Simulation summary

scandium indium aluminum nitride ScInAl$_2$N$_4$ [P3m1, no. 156], neutral Sc-site vacancy, simulation box of 32 atoms
functional: r2SCAN0
remark: doubtful
calculated widest gap near the Fermi level: 2.191 eV

LaScTa2O8 [Cm]
functional: r2SCAN meta-GGA
calculated widest gap near the Fermi level: 3.813 eV
calculated gap between filled and empty levels: 3.813 eV

ordered Mg$_{0.5}$Zn$_{0.5}$O [P3m1, no. 156]
functional: DFT (PBE)
calculated widest gap near the Fermi level: 1.565 eV
calculated gap between filled and empty levels: 1.565 eV
experimental value: Mg0.5Zn0.5O (alloy): band gap 4.5 eV (film, metastable solid solution)

InGaN2 [P3m1]
functional: DFT (PBEsol)
calculated widest gap near the Fermi level: 0.208 eV
calculated gap between filled and empty levels: 0.208 eV
experimental value: In0.5Ga0.5N (alloy, wurtzite, P63mc): band gap 1.75 eV (film, 295 K, optical absorption)

Al2PAs [P3m1]
functional: HSEsol
calculated widest gap near the Fermi level: 2.475 eV
calculated gap between filled and empty levels: 2.475 eV

chromium fluoride CrF$_3$ [R-3c, no. 167], Cr-site Zn, 1 of 8 replaced
functional: PBE0
calculated widest gap near the Fermi level: 3.717 eV
calculated gap between filled and empty levels: 0.000 eV
net spin moment of the cell: 20 μB
largest spin moment on one atom: 2.866 μB

Cd$_3$Se$_2$Te [P2$_1$, no. 4], Se-site P (site 1 of 2), 1 of 8 replaced
functional: LAK
calculated widest gap near the Fermi level: 1.209 eV
calculated gap between filled and empty levels: 0.000 eV

magnesium manganese telluride MgMnTe$_2$ [P-4m2, no. 115]
functional: HSE06 hybrid DFT
calculated widest gap near the Fermi level: 3.272 eV
calculated gap between filled and empty levels: 3.272 eV
largest spin moment on one atom: 4.419 μB

ordered Mg$_{0.125}$Zn$_{0.875}$O [Amm2, no. 38], Zn-site Ag (site 3 of 4), 1 of 14 replaced
functional: HSE06 hybrid DFT
calculated widest gap near the Fermi level: 1.415 eV
calculated gap between filled and empty levels: 0.000 eV
net spin moment of the cell: 1 μB
largest spin moment on one atom: 0.286 μB

ZnAl2O4 spinel [Fd-3m], neutral H interstitial, 28-atom cell
functional: DFT (PBEsol)
calculated widest gap near the Fermi level: 1.358 eV
calculated gap between filled and empty levels: 0.461 eV

Ge$_4$CoSi$_{11}$ [Cm, no. 8], widely separated impurity pair
functional: HSE03
calculated widest gap near the Fermi level: 0.240 eV
calculated gap between filled and empty levels: 0.240 eV

sodium strontium indium phosphide NaSrIn$_3$P$_4$ [P-43m, no. 215]
functional: PBE0
calculated widest gap near the Fermi level: 1.477 eV
calculated gap between filled and empty levels: 1.477 eV

spinel MgRh$_2$O$_4$
functional: DFT (PBE)
calculated widest gap near the Fermi level: 1.127 eV
calculated gap between filled and empty levels: 1.127 eV

SnP$_2$O$_6$ [R3, no. 146]
functional: HSE06@PBE
remark: doubtful
calculated widest gap near the Fermi level: 3.018 eV

Cd3Hg2S5 [R3m], neutral Cd vacancy (site 3 of 3), 30-atom cell
functional: DFT (PBEsol)
remark: doubtful
calculated widest gap near the Fermi level: 0.361 eV

GaAl$_2$P$_2$As [P3m1, no. 156], neutral Cu interstitial, simulation box of 24 atoms
functional: PBE+D3(BJ)
remark: doubtful
calculated widest gap near the Fermi level: 0.798 eV

CdAl2Se4 [Fd-3m]
functional: DFT-LDA
calculated widest gap near the Fermi level: 1.281 eV
calculated gap between filled and empty levels: 1.281 eV
experimental value: CdAl2Se4 (I-4): optical gap 2.95 eV (assuming a direct transition, at room temperature, by optical transmittance and reflectance, on a single crystal)

potassium tantalum oxide K$_3$TaO$_8$ [I-42m, no. 121], neutral O-site vacancy (5-fold site), simulation box of 24 atoms
functional: HSE06 hybrid DFT
calculated widest gap near the Fermi level: 5.438 eV
calculated gap between filled and empty levels: 5.438 eV

W2S3Se [P3m1], neutral Se vacancy, 24-atom cell
functional: HSE06@PBE
calculated widest gap near the Fermi level: 1.034 eV
calculated gap between filled and empty levels: 1.034 eV

GeSiS$_2$Se$_2$ [P1, no. 1]
functional: revPBE+D3(BJ)
calculated widest gap near the Fermi level: 1.761 eV
calculated gap between filled and empty levels: 1.761 eV

cubic SrTiO3 [Pm-3m]
functional: HSE03
calculated widest gap near the Fermi level: 3.175 eV
calculated gap between filled and empty levels: 3.175 eV
experimental value: band gap 3.26 eV (perovskite)

InGaPSb [P2221]
functional: HSE06 hybrid DFT
remark: doubtful: the step to a band edge, which was taken from another method's bands, may not hold here
calculated widest gap near the Fermi level: 0.309 eV
calculated gap between filled and empty levels: 0.309 eV

spinel Sn$_3$N$_4$ [Fd-3m, no. 227]
functional: WC
calculated widest gap near the Fermi level: 0.438 eV
calculated gap between filled and empty levels: 0.438 eV
experimental value: band gap 1.6 eV (powder, soft X-ray absorption and emission spectroscopy)

Sr3AsBr3 [Pm-3m], neutral Br-on-As antisite, 28-atom cell
functional: HSEsol
calculated widest gap near the Fermi level: 2.437 eV
calculated gap between filled and empty levels: 0.000 eV

Ga5AlN6 [P3m1]
functional: HSE03
calculated widest gap near the Fermi level: 3.246 eV
calculated gap between filled and empty levels: 3.246 eV

yttrium scandium nitride Y$_3$Sc$_4$N$_7$ [R3m, no. 160]
functional: PBE0
calculated widest gap near the Fermi level: 1.569 eV
calculated gap between filled and empty levels: 1.569 eV

Sn$_2$PtS$_4$Se$_2$, Se-site P in a sheet, 1 of 6 replaced
functional: RPBE
calculated widest gap near the Fermi level: 0.819 eV
calculated gap between filled and empty levels: 0.372 eV

K$_3$BaSe$_2$Cl [P4/mmm, no. 123], neutral Cl-site vacancy, simulation box of 28 atoms
functional: DFT (PBEsol)
remark: doubtful: the moment doesn't fit the electron count, so bands are partly filled on this k-mesh
calculated widest gap near the Fermi level: 0.613 eV
calculated gap between filled and empty levels: 0.000 eV

Hf$_2$Sn$_2$S$_7$Te [Cm, no. 8], neutral S-site vacancy (site 3 of 5), simulation box of 24 atoms
functional: HSE03
calculated widest gap near the Fermi level: 0.798 eV
calculated gap between filled and empty levels: 0.798 eV

BiSbTe$_3$, two-dimensional crystal, with +0.8% equibiaxial strain applied in the sheet plane
functional: r2SCAN+D3(BJ)
calculated widest gap near the Fermi level: 0.966 eV
calculated gap between filled and empty levels: 0.966 eV

MgLu2S4 [I41/amd], Cd substituting for Mg, 1 in 4
functional: PBE0
calculated widest gap near the Fermi level: 3.431 eV
calculated gap between filled and empty levels: 3.431 eV

W3MoS4Se4 [Pmm2], Cl substituting for Se (site 1 of 2), 1 in 8
functional: rev-vdW-DF2
calculated widest gap near the Fermi level: 0.728 eV
calculated gap between filled and empty levels: 0.000 eV